* orthorhombic AsInPt₂ (Pmn2₁), (100)-oriented surface, 7.4 Å slab: DFT (LDA) mean distance to the closest neighbouring atom 2.501 Å, z_max − z_min of the slab's atomic positions 5.970 Å, shortest interatomic distance d_min 2.425 Å
* orthorhombic AsIn₃PSb (Imm2), (100)-oriented surface, 4.4 Å slab: DFT-PBE CBM depth below vacuum 3.8 eV
* cuprostibite (Cu₂Sb), substitutional Pb on the Sb site (PbSb), doped with 25% lead: DFT (LDA) DOS within ~0.4 eV of EF 0.308 states/eV per atom
* hexagonal Ge₃W₅ (P6₃/mcm), neutral W-on-Ge antisite defect (WGe), 32 atoms/cell: DFT-PBE DOS within ~0.4 eV of EF 0.634 states/eV per atom
* Mg₅O₆Zn, slab cut parallel to the (100) plane, approximately 13 Å thick, with Sn on the outermost Mg sites: LAK valence band maximum below the vacuum level 5.1 eV
* HAlO2 (Pa-3): DFT-PBEsol theoretical minimum direct band gap 5.388 eV
* A-type O₃Y₂ (P3̄m1), (0001)-oriented surface, 17.3 Å slab: BLYP E_surf 0.6 J/m2; vs experimental value: O3Y2 (cubic, Ia-3): mean surface energy 1.66 J/m² (surface enthalpy)
* rock-salt NbC (Fm-3m): DFT (LDA) atomic volume 11 A^3/atom; vs experimental value: volume 11.16 Å³/atom (diffraction)
* monoclinic BiSb₂ScTe₆ (Pm): PBE+D3(BJ) atomic volume 31 A^3/atom
* trigonal BaLiP (P31m), substitutional Ge on the P site (GeP) (next to 3 Ba and 6 Li), 1 out of 9: DFT-PBEsol ΔE_sub 1.8 eV
* hexagonal MoSe₄Ta (P6̄m2), substitutional Bi on the Se site (BiSe) (next to 3 Mo), 1 out of 16: r2SCAN+rVV10 (remark: doubtful) DOS within ~0.4 eV of EF 0.492 states/eV per atom
* rhombohedral CNNaO (R3m), (112̄0)-oriented surface, 3.5 Å slab: SevenNet-0 (machine-learned potential) E_surf 0.2 J/m2
* monoclinic NbO₅Ta (P2₁/m), neutral Ta-on-Nb antisite defect (TaNb), 28 atoms/cell: DFT-PBE average outward displacement of the defect's nearest neighbors -0.003 Å, largest displacement of a host atom 0.042 Å
* tetragonal HLiO (P4/nmm), substitutional Mn on the Li site (MnLi), 1 out of 16: vdW-DF-cx (remark: doubtful: it includes the strain energy of another functional's geometry) ΔE_sub 4.0 eV
* ZrTiS2Se2 (P3m1), neutral Se interstitial, under -3% of biaxial strain in the (0001) plane, 24-atom cell: PBE+D3(BJ) largest displacement of a host atom 0.323 Å
* TiMoN (P3m1), neutral Ti-on-Mo antisite, 27-atom cell, from the pure elements: DFT-r2SCAN formation energy E_f -1.8 eV
* monoclinic BaCClNS (P2₁/m), (010)-oriented surface, 9.1 Å slab: DFT-PBEsol E_surf 0.3 J/m2
* tetragonal HfO₆RuSr₂ (I4/m): MACE-MPA-0 (machine-learned potential) (remark: doubtful: the cell and its end members may not have kept one structure) mixing energy relative to SrRuO₃ and SrHfO₃ in the I4/mcm structure 1.628 meV per atom
* monoclinic FeGeNiSi (P2₁), (100)-oriented surface, 4.5 Å slab: DFT-PBE (remark: doubtful) valence band maximum below the vacuum level 4.7 eV
* monoclinic GeO₂S₂Si (C2): DFT-PBEsol atomic volume 19 A^3/atom
* TiTaGe2Si2 (F222), (110) surface, 8.5 Å film: DFT-PBEsol vacuum work function 4.2 eV
* orthorhombic Cl₂NiO₂Sn (Pmm2), freestanding sheet, 2L: rev-vdW-DF2 (remark: doubtful) vacuum work function 4.8 eV
* orthorhombic Pd₃Rb₂Se₄ (Fddd), (010)-oriented surface, 8.3 Å slab: DFT-r2SCAN E_surf 0.8 J/m2
* trigonal SSeZr (P3m1), neutral F interstitial defect (Fᵢ), 27-atom supercell, elemental reference states: SevenNet-l3i5+D3(BJ) (machine-learned potential) formation energy E_f -2.1 eV
* AlBMo MAB phase (Cmcm), substitutional Cl on the B site (ClB), 1 out of 10: DFT-r2SCAN unit cell dimension a 3.233 Å, b-axis lattice constant 14.25 Å, length of lattice vector c 3.166 Å, mean dopant-site bond length (CN = 2) 2.170 Å, relative change in volume per atom 5.197 %
* orthorhombic O₂Zr (Pca2₁), (100)-oriented surface, 13.1 Å slab: DFT-PBEsol mean distance to the closest neighbouring atom 2.017 Å, z_max − z_min of the slab's atomic positions 12.61 Å, shortest interatomic distance d_min 1.977 Å
* CsRbGe2Br6 (Pm), neutral Ge interstitial, 30-atom cell, from the pure elements: r2SCAN+rVV10 (remark: doubtful: it includes the strain energy of another functional's geometry) formation energy E_f 1.8 eV
* CsCl-type ClK, (110)-oriented surface, 10.9 Å slab: PBE+D4 valence band maximum below the vacuum level 5.4 eV; vs experimental value: ClK (phase not stated): ionisation energy 8.6 eV (valence band below vacuum level, electron absorption)
* trigonal Al₂GaInO₆ (P3̄m1): HSE06@PBE theoretical band gap Eg 4.4 eV
* ZnCdS2 (P-4m2): DFT-PBEsol atomic volume 22 A^3/atom
* triclinic As₃Ga₇Sb₄ (P1), neutral As-on-Ga antisite defect (AsGa) (site 1 of 7), 28-atom supercell, elemental reference states: PET-MAD-S 1.6+D3(BJ) (machine-learned potential) formation energy E_f 1.8 eV
* B1 PbTe, (110)-oriented surface, 4.6 Å slab: HSE06@PBE CBM depth below vacuum 3.4 eV; vs experimental value: PbTe (Fm-3m): electron affinity 4.6 eV (photoemission)